Calculated properties

Within r2SCAN, the zirconium gold aluminum silicide Zr3AuAl3Si2 in P-62m, hexagonal is found to have a calculated band gap of 0.00 eV.
Within PET-OMat-S (machine-learned potential), the strontium cobalt germanide SrCo2Ge2 in Fmmm, orthorhombic is found to have a highest zone-centre vibration of the computed cell of 281.3 cm⁻¹.
Within LDA, 10H-ZnS in P63mc (-2.4% biaxial strain in the (0001) plane, other dimensions held) is found to have an energy relative to the unstrained cell of 14.64 meV/atom and a mean in-plane stress, positive in tension of -5.514 GPa.
Within PET-OMAD-S (machine-learned potential), Hf3TaBi2P2 in P3m1 is found to have a bulk modulus of 124 GPa.
Cs4AuCuAs2 in C2/m (at 6 GPa) was studied in r2SCAN (remark: without LO-TO splitting), where its top optical phonon equals 296 cm-1.
Within PBEsol+D3(BJ), the indium gallium aluminum arsenide InGaAlAs3 in P3m1, trigonal is found to have an energy of formation of -0.23 eV/atom.
the yttrium copper boride Y2Cu6B in Fm-3m, cubic was studied in HSEsol, where its calculated band gap equals 0.00 eV.
AlInBeSe3S in P1, triclinic was studied in PBEsol, where its static permittivity equals 9.8.
Within PBEsol, InYOSe2 in P4/nmm, tetragonal is found to have a bulk modulus of 77 GPa.
Within PBEsol, Zn2MgSeTe2 in P3m1, trigonal is found to have an energy of formation of -0.58 eV/atom.
the Nb-Co compound Nb2Co in I4/mcm, tetragonal (+3% biaxial strain in the (110) plane) was studied in PET-OMAD-S (machine-learned potential), where its lowest optical phonon at the zone centre (negative if imaginary) equals 120.6 cm⁻¹.
the cesium strontium calcium bromide Cs2SrCaBr6 in Fm-3m, cubic was studied in PBEsol, where its volume equals 38.3 Å³/atom.
Within r2SCAN, the magnesium cadmium oxide Mg4CdO5 in C2/m, monoclinic (on the lattice of Mg4ZnO5) is found to have a calculated band gap of 3.94 eV.
Within HSE06, the lanthanum yttrium carbide LaYC4 in Cmmm, orthorhombic is found to have an energy of formation of -0.23 eV/atom.
the strontium lanthanum silicide Sr2LaSi6 in P6/mmm, hexagonal was studied in OFR2, where its energy of formation equals -0.46 eV/atom.
Mg2ScAg in P4mm (on the lattice of Mg2ScCu) was studied in r2SCAN, where its phonon-limited resistivity at 300 K equals 9.3 μΩ cm.
Within PBEsol, TaMoCo6 in P-6m2 is found to have a resistivity from phonons at 300 K (in the basal plane) of 17.36 μΩ cm, a resistivity from phonons at 300 K (along c) of 11.52 μΩ cm, an electron-phonon coupling constant λ of 0.215 and an electrons' mean free path at 300 K of 8.377 nm.
In experiments on FeGe (cubic B20, P213), the highest zone-centre phonon is 290 cm⁻¹ (single crystal, far-infrared reflectivity). hexagonal iron germanide was studied in PET-OMat-S (machine-learned potential) (remark: without LO-TO splitting), where its top optical phonon equals 311 cm-1.
Within HSE06, CaSr3S3O in P4/mmm, tetragonal (remark: doubtful: the cell and its end members may not have kept one structure) is found to have an energy of mixing from Sr3CaO4 and Sr3CaS4 in the Pm-3m structure of 176.0 meV/atom.
Within BEEF-vdW, CsCl-type RhIn in Pm-3m (-3% biaxial strain in the (001) plane, other dimensions held) is found to have a density of states within about 0.2 eV of the Fermi level of 0.475 states/eV per atom, a mean Fermi velocity of 4.858 10⁵ m/s, an energy relative to the unstrained cell of 28.95 meV/atom and a mean in-plane stress, positive in tension of -9.663 GPa.
the tin silicide SnSi7 in R3m, rhombohedral was studied in BEEF-vdW, where its volume equals 22.1 Å³/atom.
the platinum nickel oxide PtNi3O6 in R3, rhombohedral was studied in PBEsol (remark: without LO-TO splitting), where its top optical phonon equals 603 cm-1.
Mg4SiGeO8 in F-43m was studied in PBEsol, where its hole mass (harmonic mean over directions) equals 2.102 m_e, its shear modulus (Hill average) equals 109.3 GPa, its Young's modulus (Hill average) equals 271.7 GPa, its highest zone-centre vibration of the computed cell equals 779.8 cm⁻¹, its energy of mixing from Mg2SiO4 and Mg2GeO4 in the Fd-3m structure equals 4.270 meV/atom and its Poisson's ratio (Hill average) equals 0.243.
Within PBEsol, ZnAgCuSiTe4 in I-4, tetragonal is found to have a bulk modulus of 55 GPa.
Within HSE06, the Mn-Cr-Al compound MnCrAl in P4/nmm, tetragonal is found to have a bulk modulus of 205 GPa.
LaTaN2Se in P4mm was studied in vdW-DF-cx, where its calculated band gap equals 0.63 eV.
GeSi3O8 in Cmmm, orthorhombic was studied in r²SCAN-L, where its volume equals 8.2 Å³/atom.
CuMnSb in P4/nmm was studied in PBEsol, where its volume equals 16.5 Å³/atom.
Cu2GaAlO4 in P-6m2 was studied in PBEsol, where its static permittivity equals 10.1.
the cadmium mercury selenide Cd3HgSe4 in P3m1, trigonal (on the lattice of Cd3HgS4) was studied in r2SCAN, where its calculated band gap equals 0.73 eV.
the potassium rubidium thallium chloride KRb2TlCl6 in R-3, rhombohedral was studied in LDA, where its calculated band gap equals 2.52 eV.
the copper bismuth zirconium sulfide CuBiZrS4 in Imma, orthorhombic was studied in PET-OMat-S (machine-learned potential), where its lowest optical phonon at the zone centre (negative if imaginary) equals 38.83 cm⁻¹.